[PBEsol+SOC] MgMn3OTe3 [C2, #5]: total magnetic moment per atom = 0.00 μB per atom
[r2SCAN+rVV10] V2Mn3Al [Cmmm, #65], +1.6% uniaxial strain along [100], other dimensions held (remark: doubtful): total magnetic moment per atom = 0.68 μB per atom
[HISS] VPd2Pt [P4/mmm], -2.4% biaxial strain in the (100) plane (remark: doubtful: the cells may be in different spin or electronic states, so their differences needn't come from the stated change): total magnetic moment per atom = 0.45 μB per atom
[MS2] MnPd2O6 [P-31m, #162]: total magnetic moment per atom = 0.33 μB per atom
[PBEsol+SOC] beta-ErH2 [Fm-3m, #225], +1% biaxial strain in the (110) plane: total magnetic moment per atom = 0.79 μB per atom
[LDA] Fe8Co2AlSn [I4/mmm, #139]: total magnetic moment per atom = 1.67 μB per atom
[TM] Fe5Sn [Cmmm, #65], on the lattice of Fe5Ge: total magnetic moment per atom = 1.90 μB per atom
[PBEsol] MnRh2Al3 [P4/mmm, #123], +3% biaxial strain in the (110) plane: total magnetic moment per atom = 0.32 μB per atom
[SCAN] Hf2Zr3VN6 [P-62m, #189]: total magnetic moment per atom = 0.07 μB per atom
[optPBE-vdW] RbNiBiF6 [P3, #143]: total magnetic moment per atom = 0.22 μB per atom
[rVV10+SOC] CdCo2O3 [P3m1, #156] (remark: not the ground state): total magnetic moment per atom = 0.97 μB per atom
[MS0] CeNiO3 [R-3c]: total magnetic moment per atom = 0.11 μB per atom
[HSE06] Cu3As2O8 [P-1, #2] (remark: not the ground state): total magnetic moment per atom = 0.23 μB per atom
[LDA] CsVSe2 [C2/c, #15]: total magnetic moment per atom = 0.18 μB per atom
[WC] Ca2Co3Cu [R-3m], on the lattice of Ca2Co3Au: total magnetic moment per atom = 0.61 μB per atom
[HSE06] La2MnO4 [I4/mmm, #139] (remark: not the ground state): total magnetic moment per atom = 0.71 μB per atom
[LDA] MnCoRuSn [Pmmm, #47]: total magnetic moment per atom = 1.01 μB per atom
[r2SCAN] MgMnAl [Pmmm, #47]: total magnetic moment per atom = 1.03 μB per atom
[r2SCAN] Fe3GaSi2 [P6/mmm], +0.8% biaxial strain in the (0001) plane: total magnetic moment per atom = 0.00 μB per atom
[WC] Sc3FeRh2 [P4/mmm]: total magnetic moment per atom = 0.02 μB per atom
[v2-sregTM] Cu3Au-type CrPt3, +1.5% biaxial strain in the (110) plane: total magnetic moment per atom = 0.70 μB per atom; vs experiment: CrPt3 (Pm-3m): net moment 0.63 μB/atom (from the magnetisation, on an annealed alloy)
[PBEsol] CrNb2CN2 [Immm, #71], +1.5% biaxial strain in the (010) plane: total magnetic moment per atom = 0.00 μB per atom
[LDA+SOC] tetrataenite (NiFe), +1.5% biaxial strain in the (110) plane, other dimensions held: total magnetic moment per atom = 1.61 μB per atom; vs experiment: unstrained NiFe (alloy, Fm-3m): saturation moment per atom 1.64 μB (magnetic induction)
[HSE06] Co8N [Fm-3m, #225] (remark: doubtful: the cells may be in different spin or electronic states, so their differences needn't come from the stated change): total magnetic moment per atom = 1.59 μB per atom